| compound | symmetry | case | theory | remark | result | experiment |
|---|---|---|---|---|---|---|
| MoRh₃Ga₂ | #123 | - | HSEsol | - | bulk modulus 267 GPa | - |
| SiGe | Fmmm | -0.5% biaxial strain in the (001) plane | GGA-PBEsol | - | energy relative to the unstrained cell 0.471 meV/atom; mean in-plane stress, positive in tension -0.648 GPa | - |
| BaMnCoP2 | I-4m2 | - | GGA-PBEsol | - | elastic constant C33 118.8 GPa; elastic constant C44 57.79 GPa; Poisson's ratio (Hill average) 0.240; longitudinal speed of sound in a polycrystal 5.459 km/s; transverse speed of sound in a polycrystal 3.194 km/s; elastic Debye temperature 407.3 K | - |
| ordered ZrTa₂.₅Nb₀.₅O₆ | #1 | - | GGA-PBEsol | - | volume 14 Å³/atom | - |
| CaPt3B2 | P6/mmm | - | SCAN | doubtful: it includes the strain energy of another functional's geometry | energy of formation -0.7 eV/atom | - |
| BeZn3O4 | P-4m2 | - | r²SCAN | - | density 5.376 g/cm³; mean distance to the nearest neighbour 1.868 Å; lattice constant a 3.034 Å; lattice constant c 9.031 Å; mean distance from the O site to its 4 nearest neighbours 1.897 Å | - |
| Li₂ReBr₄Cl₂ | #2 | - | HSE | not the ground state | calculated band gap 2.5 eV | - |
| Lu2SiS | R-3m | - | HSE | - | lowest optical phonon at the zone centre (negative if imaginary) 94.82 cm⁻¹ | - |
| CdZn₅SSe₅ | #8 | - | HSE | - | mean distance from Se to its 4 nearest neighbours 2.503 Å | - |
| Ti₂NbV₂Fe | #12 | -1.5% isotropic strain within the (100) plane | r2SCAN+rVV10 | doubtful: the average over energy may be far from the value at the Fermi level itself, and can even change the other way | density of states within about 0.2 eV of the Fermi level 0.796 states/eV per atom | - |
| beta-NiAl | - | - | HSE03 | - | volume 12 Å³/atom | volume 11.96 Å³/atom (diffraction) |
| Cd2SeS | P-4m2 | 2 + 2 superlattice | HSE | - | calculated band gap 1.7 eV | - |
| CdZrCu₄ | #216 | - | WC | - | volume 14 Å³/atom | - |
| Ag₃Al | #139 | - | GGA-PBEsol | - | density of states within about 0.2 eV of the Fermi level 0.313 states/eV per atom; mean Fermi velocity 11.09 10⁵ m/s; Drude plasma energy (mean over directions) 8.398 eV; Drude plasma energy (in the basal plane) 8.633 eV; Drude plasma energy (along c) 7.907 eV; resistivity times mean free path, ρλ (mean over directions) 8.638 10⁻¹⁶ Ω m² | - |
| YNbO₄ | #65 | - | GGA-PBEsol | - | lowest optical phonon at the zone centre (negative if imaginary) -179.7 cm⁻¹; mean electronic relative permittivity 5.330; long-wavelength refractive index (mean over directions) 2.309 | - |
| MgSiO₃ ilmenite | - | - | GGA-PBEsol | without LO-TO splitting | top optical phonon 773 cm-1 | highest zone-centre phonon 802 cm⁻¹ (powder, 293 K, Raman spectroscopy) |
| Pb₇Ge₉ | #156 | - | LDA | doubtful: it includes the strain energy of another functional's geometry | energy of formation 0.3 eV/atom | - |
| orthorhombic perovskite BiInO₃ | #33 | +1.2% isotropic strain within the (001) plane | r²SCAN | - | lowest optical phonon at the zone centre (negative if imaginary) 57.80 cm⁻¹; mean electronic relative permittivity 5.481; long-wavelength refractive index (mean over directions) 2.341 | - |
| TeN2 | Fd-3m | - | r²SCAN | - | density 3.324 g/cm³; mean distance to the nearest neighbour 1.848 Å; mean distance from the Te site to its 4 nearest neighbours 1.848 Å | - |
| Ta2Nb2CN | P-3m1 | - | PET-MAD-S 1.6 (machine-learned potential) | - | energy of formation -0.8 eV/atom | - |
| KAsF₆ | #148 | - | r²SCAN | - | static permittivity 5 | - |
| Hf2NbSe6 | R-3 | - | LDA (VWN) | - | density of states within about 0.4 eV of the Fermi level 0.466 states/eV per atom | - |
| LuScAu₂O₆ | #10 | +1.5% isotropic strain within the (100) plane | mBEEF | - | volume 14 Å³/atom | - |
| Mo₂RhAl₉ | #149 | - | r2SCAN+SOC | - | volume 15 Å³/atom | - |
| BeZn₃S₂Se₂ | #38 | - | GLLB-SC | - | mean electron mass 0.21 m_e | - |
| La₅ScRh₂Zn₄ | #107 | - | SG4 | doubtful: the cell and its end members may not have kept one structure | energy of mixing from Sc3RhZn2 and La3RhZn2 in the P4/mmm structure 30.32 meV/atom | - |
| Ca₂Au₃Ga | #25 | - | HSE | - | lowest optical phonon at the zone centre (negative if imaginary) 44.62 cm⁻¹ | - |
| ordered Cd₀.₅Zn₀.₅In₂O₄ | #216 | - | r²SCAN | - | mean electron mass 0.21 m_e | - |
| Zn2GaAl3O8 | R-3m | - | r²SCAN | - | energy of formation -2.7 eV/atom | - |
| K2ThSnSe3S | Pm | - | r²SCAN | - | mean distance from Se to its 6 nearest neighbours 3.148 Å; mean distance from S to its 6 nearest neighbours 3.114 Å | - |
| Bi₂ScInO | #123 | - | optB88-vdW | - | density of states within about 0.2 eV of the Fermi level 0.494 states/eV per atom | - |
| Ag3Au3O4 | R-3m | - | HSE | - | volume 17 Å³/atom | - |